Simulation summary

PbSi<sub>4</sub>Ge<sub>5</sub> [I-4m2, No. 119]; GGA-PBE (remark: without LO-TO splitting); maximum zone-center phonon frequency (no LO-TO splitting) 378 cm⁻¹
Ca2TiNbO6 [P4/mmm]; SevenNet-l3i5 (machine-learned potential) (remark: without LO-TO splitting); maximum zone-center phonon frequency (no LO-TO splitting) 639 cm⁻¹
CdZnSe2 [P63mc], -1.5% biaxial strain in the (0001) plane; GGA-PBEsol (remark: without LO-TO splitting); maximum zone-center phonon frequency (no LO-TO splitting) 236 cm⁻¹
BaSnTi<sub>2</sub>O<sub>6</sub> [P4/mmm, No. 123]; GGA-PBEsol (remark: without LO-TO splitting); maximum zone-center phonon frequency (no LO-TO splitting) 699 cm⁻¹
Nb<sub>3</sub>WSi<sub>2</sub> [C2, No. 5]; PET-MAD-S 1.6 (machine-learned potential) (remark: without LO-TO splitting); maximum zone-center phonon frequency (no LO-TO splitting) 424 cm⁻¹
TiSiO<sub>4</sub> [F-43m, No. 216]; GGA-PBE (remark: without LO-TO splitting); maximum zone-center phonon frequency (no LO-TO splitting) 1052 cm⁻¹
Mg<sub>2</sub>CdFeO<sub>4</sub> [P4/mmm, No. 123]; SevenNet-l3i5 (machine-learned potential) (remark: without LO-TO splitting); maximum zone-center phonon frequency (no LO-TO splitting) 745 cm⁻¹
alpha-NiS, +2.4% (0001) biaxial strain; LDA (remark: without LO-TO splitting); maximum zone-center phonon frequency (no LO-TO splitting) 300 cm⁻¹; vs measured: unstrained NiS (R3m): highest zone-centre phonon 370 cm⁻¹ (Raman)
HfNbO4 [Pmmn]; MACE-MPA-0 (machine-learned potential) (remark: without LO-TO splitting); maximum zone-center phonon frequency (no LO-TO splitting) 669 cm⁻¹
ZrNb3O8 [Cm]; SevenNet-l3i5 (machine-learned potential) (remark: without LO-TO splitting); maximum zone-center phonon frequency (no LO-TO splitting) 779 cm⁻¹
Zn<sub>2</sub>SnSiN<sub>4</sub> [Pc, No. 7]; MACE-MPA-0 (machine-learned potential) (remark: without LO-TO splitting); maximum zone-center phonon frequency (no LO-TO splitting) 771 cm⁻¹
PdCuIn [P3m1]; SevenNet-l3i5 (machine-learned potential) (remark: without LO-TO splitting); maximum zone-center phonon frequency (no LO-TO splitting) 176 cm⁻¹
TaNbS<sub>5</sub> [P2/m, No. 10]; MACE-MPA-0 (machine-learned potential) (remark: without LO-TO splitting); maximum zone-center phonon frequency (no LO-TO splitting) 396 cm⁻¹
MgHgO2 [P3m1]; SevenNet-l3i5 (machine-learned potential) (remark: without LO-TO splitting); maximum zone-center phonon frequency (no LO-TO splitting) 516 cm⁻¹
HfSSe, two-dimensional (2D) nanosheet, in-plane strain: +0.5%, biaxial; PET-MAD-S 1.6 (machine-learned potential) (remark: without LO-TO splitting); maximum zone-center phonon frequency (no LO-TO splitting) 301 cm⁻¹
CsCl-type TiRu; GGA-PBEsol (remark: without LO-TO splitting); maximum zone-center phonon frequency (no LO-TO splitting) 230 cm⁻¹